DFT results

WBaTeO5F2 (space group P21/c) by r²SCAN -> volume 15 Å³ per atom; vs lab value: volume = 15.17 Å³/atom (293 K, diffraction)
K5La4Si4O16F (space group I-4) by r²SCAN -> magnetic moment 0.0 μB per atom
Al26BP27 (space group F-43m) by B3LYP -> density 2.31 g/cm³, energy above competing phases 30 meV/atom
Cu9Mn3Pr2Sb7 (space group P-6) by r²SCAN (remark: 4f moments left out; the magnetic order is undecided) -> magnetic moment 0.2 μB per atom
BiGaTe (space group Pnma) by r2SCAN+rVV10 -> bulk modulus 29 GPa
Pd5InSe2 (space group I4/mmm) by r²SCAN -> formation energy -0.4 eV per atom
SnBe15Se8S8 (space group Cm), no spin by r2SCANh -> density 3.58 g/cm³
AgTlTe (space group I4/m) by HSE06 -> calculated band gap 1.4 eV